Simulation summary

Task: estimate the PBE0@PBE result for diindium pentatelluride in Cmc21.
Answer: calculated band gap 1.88 eV

Task: estimate the HSE06@PBE result for the (110) surface of O4SiSn in I41/amd (7.0 Å film).
Answer: calculated band gap 3.33 eV

Task: estimate the MS2 result for A-type yttrium(III) oxide in P-3m1.
Answer: calculated band gap 4.48 eV
As measured, Y2O3 (Ia-3) has a band gap of 5.7 eV.

Task: estimate the PBE0 result for YSc4GaN6 in C2.
Answer: calculated band gap 2.28 eV

Task: estimate the HSEsol result for Al2AsSb in P3m1.
Answer: calculated band gap 0.93 eV

Task: estimate the PBE0@PBE result for the (100) surface of wurtzite-derived magnesium germanium nitride (13.7 Å film).
Answer: calculated band gap 3.42 eV
When MgGeN2 (Pna21) is measured, the band gap is 4.28 eV (film, optical transmittance).

Task: estimate the DFT (PBEsol) result for a sheet of HgZnCl4.
Answer: calculated band gap 2.44 eV

Task: estimate the HSE06@PBE result for the (100) surface of thallium gallium selenide in I4/mcm (3.9 Å film).
Answer: calculated band gap 1.54 eV
When bulk TlGaSe2 (monoclinic, C2/c) is measured, the band gap is 1.95 eV (indirect).

Q: What does DFT (r2SCAN) give for a film with its surfaces parallel to the (10-10) planes of gallium(III) nitride (about 14 Å thick, with Al for the outermost Ga)?
A: The calculated band gap is 2.21 eV.

Q: What does DFT (PBEsol) give for AlInO3 in P63/mmc?
A: The calculated band gap is 2.29 eV.

Task: estimate the DFT (LDA) result for a 2D form of Ge2HSi2.
Answer: calculated band gap 0.69 eV

Task: estimate the hybrid DFT (HSE06) result for BaHfO6SrZr in C2/c.
Answer: calculated band gap 5.13 eV

Task: estimate the r2SCAN+D3(BJ) result for Al2B2P3N in Fmm2.
Answer: calculated band gap 0.35 eV

Q: What does hybrid DFT (HSE06) give for Sc3In4GaBAl3N12 in P3?
A: The calculated band gap is 2.40 eV.

Q: What does DFT (LDA) give for the (100) surface of yttrium vanadium arsenide YVAs4 in Pmn21 (5.3 Å film)?
A: The calculated band gap is 0.00 eV.

Task: estimate the hybrid DFT (HSE06) result for a 2D form of pyrochroite H2MnO2 in P-3m1 (3 layers) (remark: not the ground state).
Answer: calculated band gap 2.04 eV

Q: What does DFT (r2SCAN) give for the (110) surface of intermetallic PtNiAl2 in Pmmm (6.4 Å film)?
A: The calculated band gap is 0.00 eV.

Q: What does DFT (LDA) give for the (100) surface of intermetallic Pd2Ni5 in C2/m (4.2 Å film)?
A: The calculated band gap is 0.00 eV.

Q: What does DFT (PBEsol) give for Zr3Si in P42/n?
A: The calculated band gap is 0.00 eV.
Measurements on Zr3Si (P42/n) find a band gap of 0 eV (Ti3P type, a metal, no gap).

Task: estimate the DFT (PBE) result for the (010) surface of GeSiSn in Cm (6.3 Å film, hydrogen-capped).
Answer: calculated band gap 1.37 eV

Task: estimate the DFT (PBEsol) result for the (010) surface of Nb2As3P in Cm (5.0 Å film).
Answer: calculated band gap 0.00 eV

Task: estimate the optB86b-vdW result for a 2D form of AsPTe3 in C2/m (1 layer).
Answer: calculated band gap 0.42 eV

Q: What does DFT (PBE) give for the (010) surface of MoPt2-type VPt2 in Immm (9.5 Å film)?
A: The calculated band gap is 0.00 eV.

Task: estimate the DFT (PBEsol) result for alpha-lithium metaaluminate in R-3m.
Answer: calculated band gap 6.37 eV